{"formula": "Sn2GeSiO8", "sg": "P2/m", "xc": "PBE+D3(BJ)", "electron effective mass [electron masses]": 0.23}
{"formula": "beta-GaSe", "sg": "P6_3/mmc", "case": "+1% biaxial strain in the (0001) plane", "xc": "HSE06@PBE", "computed smallest direct gap [eV]": 1.333, "experimental value": "unstrained GaSe (P63/mmc): smallest direct gap = 1.97 eV (powder, diffuse reflectance)"}
{"formula": "AgWO3", "sg": "Pm-3m", "xc": "PBE", "formation energy [eV per atom]": -1.5}
{"formula": "GeSi5", "sg": "C2/m", "case": "-1% uniaxial strain along [010]", "xc": "PET-OMAD-S (machine-learned potential)", "energy relative to the unstrained cell [meV/atom]": 0.891, "uniaxial stress, positive in tension [GPa]": -1.361}
{"formula": "Ga2AlAs3", "sg": "Cm", "case": "-1% uniaxial strain along [100]", "xc": "GFN1-xTB (tight binding)", "volume [Å³ per atom]": 23}
{"formula": "KMgAs", "sg": "P4/nmm", "case": "+1.5% biaxial strain in the (100) plane", "xc": "LDA", "computed band gap [eV]": 0.8}
{"formula": "PdPt2", "sg": "P-3m1", "case": "on the lattice of PdNi2", "xc": "PBEsol", "density of states within about 0.2 eV of the Fermi level [states/eV per atom]": 1.260, "mean Fermi velocity [10⁵ m/s]": 4.858}
{"formula": "SnSi4Ge5", "sg": "Imm2", "case": "+2% biaxial strain in the (001) plane, other dimensions held", "xc": "PBEsol", "computed smallest direct gap [eV]": 0.277}
{"formula": "RbC8", "sg": "P6/mmm", "case": "+2% uniaxial strain along [0001]", "xc": "SevenNet-l3i5 (machine-learned potential)", "volume [Å³ per atom]": 14}
{"formula": "GaAl7P8", "sg": "R3m", "case": "+1% biaxial strain in the (11-20) plane", "xc": "PET-MAD-S 1.6+D3(BJ) (machine-learned potential)", "volume [Å³ per atom]": 20}
{"formula": "PbPdCo2O4", "sg": "P2/m", "xc": "RPBE", "remark": "doubtful: it includes the strain energy of another functional's geometry", "formation energy [eV per atom]": -0.7}
{"formula": "AlBN2", "sg": "P-3m1", "case": "at 6 GPa", "xc": "PBE+D3(BJ)", "volume [Å³ per atom]": 11}